Within r²SCAN, rhombohedral ordered Hf0.75Ti0.25N (#166) is found to have a density of 11.95 g/cc, an energy relative to competing phases of 43 meV atom⁻¹, a crystal binding energy relative to isolated atoms of 7.25 eV atom⁻¹ and a density of states at the Fermi energy of 0.32 per eV per atom.

Within r²SCAN, hexagonal B4TiY (#191) is found to have a rigidity modulus of 213 GPa and a modulus of elasticity in tension of 475 GPa.

Within r²SCAN, the (10-14) surface of CaGdPd2As2 (P63/mmc) is found to have a surface energy σ of 0.97 J m⁻².

hexagonal HgInLu (11-20) (#186) was studied in PBEsol, where its surface energy σ equals 1.15 J m⁻².

wolframite nickel tungstate was studied in r²SCAN, where its magnetic moment per atom equals 0.00 μB/atom.

β-SV3 was studied in r²SCAN, where its rms Fermi velocity equals 1.66 10⁵ m/s, its Drude plasma frequency for E ∥ a equals 1.80 eV, its plasma frequency ωp along b equals 1.80 eV and its c-axis plasma frequency equals 1.99 eV.

tetragonal CdMg2S5Zn2 (#119) was studied in r2SCAN+rVV10, where its r2SCAN-BTE phonon thermal conductivity at room temperature, maximised over all directions equals 10.67 W/(m·K).

Within r2SCAN+rVV10, tetragonal NaRbTe (#129) is found to have a phononic thermal conductivity κph parallel to the crystallographic a axis at room temperature from the BTE at the r2SCAN level of 2.14 W/(m·K), a component of the lattice thermal conductivity tensor along b at room temperature (DFT-r2SCAN, BTE) of 2.14 W/(m·K), a r2SCAN BTE lattice thermal conductivity along c at room temperature of 1.39 W/(m·K), a thermal-conductivity-weighted median phonon mean free path at room temperature from r2SCAN BTE calculations of 18.0 nm, an isotopically pure average lattice thermal conductivity at room temperature (r2SCAN, BTE) of 1.91 W/(m·K) and a fractional four-phonon contribution to the inverse lifetime of heat-carrying phonons at room temperature from Boltzmann transport theory at the r2SCAN level of 23.0 %.

orthorhombic CaCu6In6 (101) (#71) was studied in r²SCAN, where its surface energy σ equals 0.91 J m⁻².

monoclinic Al4GeO8 (#12) was studied in r²SCAN, where its phononic thermal conductivity κph parallel to the crystallographic a axis at room temperature from the BTE at the r2SCAN level equals 16.35 W/(m·K), its component of the lattice thermal conductivity tensor along b at room temperature (DFT-r2SCAN, BTE) equals 41.34 W/(m·K), its r2SCAN BTE lattice thermal conductivity along c at room temperature equals 20.22 W/(m·K), its thermal-conductivity-weighted median phonon mean free path at room temperature from r2SCAN BTE calculations equals 51.1 nm, its isotopically pure average lattice thermal conductivity at room temperature (r2SCAN, BTE) equals 27.34 W/(m·K) and its fractional four-phonon contribution to the inverse lifetime of heat-carrying phonons at room temperature from Boltzmann transport theory at the r2SCAN level equals 2.7 %.

Within r²SCAN, orthorhombic Lu2MgS4 (111) (#62) is found to have a surface energy σ of 0.78 J m⁻².

Within r²SCAN, hexagonal Cr3SiTa2 (#194) is found to have a rigidity modulus of 146 GPa and a modulus of elasticity in tension of 369 GPa.

Within r2SCAN+rVV10, PrSmS3 (Pnma) is found to have a density of 5.49 g/cc and an energy relative to competing phases of -10 meV atom⁻¹.

rosiaite (lead metaantimonate) was studied in HSE06, on the structure from r2SCAN, of the electrons alone, at long wavelengths, where its HSE06 birefringence equals 0.055 and its HSE06 refractive index equals 1.974. Experiment gives it a refractive index of 2.092 (at 589 nm, in the basal plane, immersion in Cargille liquids).

rhombohedral HgS2Zr (#166) was studied in rev-vdW-DF2, where its density equals 5.94 g/cc.

tetragonal FeTi4 (#87) was studied in r2SCAN+rVV10, where its principal plasma energy ratio ħω_p,mid/ħω_p,max equals 0.66, its solar absorptance αs (flat surface) equals 42 %, its light transmittance τv of a layer of thickness 10 nm under daylight illumination equals 20 %, its plasmonic quality factor −ε1/ε2 at 633 nm equals 0.00, its R at 633 nm equals 56 % and its difference in reflectivity between polarization directions at a wavelength of 633 nm equals 2 points.

Within r²SCAN, monoclinic Nb2O8TiZn (010) (#3) (remark: may be polar) is found to have a surface energy σ of 1.24 J m⁻².

monoclinic AgInMgTe3 (#8) was studied in r2SCAN+rVV10, where its bulk modulus B equals 42 GPa.

A (105) slab of tetragonal CaBi2Ta2O9 (calcium bismuth tantalate) (#139) was studied in r²SCAN, where its surface energy σ equals 0.91 J m⁻².

Within r2SCAN+rVV10, triclinic La2O7Pb4 (001) (#2) is found to have a surface energy σ of 0.17 J m⁻².

monoclinic B4Ba2Se13 (#14) was studied in Boltzmann equation in r2SCAN, where its ratio of coherence conductivity κc to total lattice thermal conductivity κL at room temperature (BTE with the r2SCAN functional) equals 30.08 %, its lattice thermal conductivity anisotropy κ_max/κ_min at room temperature (r2SCAN) equals 1.97 and its mean relative phonon linewidth at room temperature (r2SCAN) equals 2.2 %.

monoclinic CdCl2O2Sr2 (#12) was studied in HSE06, on the structure from HSEsol, where its optical dielectric constant ε∞ calculated with HSE06 equals 3.19.

Within r²SCAN, orthorhombic Dy3GaO6 (#36) is found to have a high-frequency dielectric constant ε∞ of 3.89.

Within HSE06, rhombohedral SbScSe3 (#160) is found to have a computed electronic band gap of 1.24 eV.

Within r²SCAN, HfNi4Pd (F-43m) is found to have a maximum atomic magnetic moment μ_max of 0.36 μB, a saturation magnetization of 0.18 T, an abs(P(EF)) of 55 % and an energy by which FM order is favored over the best competing order of 4 meV per magnetic atom.

Within r2SCAN+rVV10, rhombohedral InSe3Si (#148) (temperature: 300) is found to have a κ_lat along the highest-conductivity axis (T = 300 K, r2SCAN+rVV10) of 4.3 W/(m·K), an isotopically pure average lattice thermal conductivity at room temperature (r2SCAN, BTE) of 3.32 W/(m·K), a fractional four-phonon contribution to the inverse lifetime of heat-carrying phonons at room temperature from Boltzmann transport theory at the r2SCAN level of 5.3 %, a thermal-conductivity-weighted median phonon mean free path at room temperature from r2SCAN BTE calculations of 52.2 nm, a phononic thermal conductivity κph parallel to the crystallographic a axis at room temperature from the BTE at the r2SCAN level of 4.26 W/(m·K) and a component of the lattice thermal conductivity tensor along b at room temperature (DFT-r2SCAN, BTE) of 4.26 W/(m·K).

monoclinic AgGaMgSe3 (#8) was studied in r2SCAN+rVV10, where its bulk modulus B equals 56 GPa.

Within strained cells' stresses (r2SCAN+rVV10), CaY2Te4 (P2/m) is found to have a longitudinal elastic stiffness given to AMSET of 69 GPa.

Within PBEsol, NbIrGe (Pnma) (compare: structure) is found to have a band gap calculated with the PBEsol functional of 0.00 eV.

tetragonal Ga3GdNi (#107) was studied in Meep, on r2SCAN, where its extinction ratio of the wire grid at 193 nm equals 15.0 dB and its WGP transmission T (λ = 193 nm) equals 31 %.

Sb8S3 (R-3m) was studied in rev-vdW-DF2, where its formation energy from the elements equals -0.10 eV atom⁻¹.

Within HSE06, orthorhombic BaI4Li2 (#66) is found to have a highest zone-centre vibrational wavenumber from HSE06, excluding the LO shift of 327 cm⁻¹, a maximum IR mode intensity calculated with HSE06 of 375 km/mol per formula unit, a volume-normalised total infrared band strength at the HSE06 level of 4.92 km/mol per Å³, a HSE06 intensity of the strongest IR band as a share of the total IR intensity of 29 % and a frequency ω of the mode with the highest IR intensity at the HSE06 level of 292 cm⁻¹.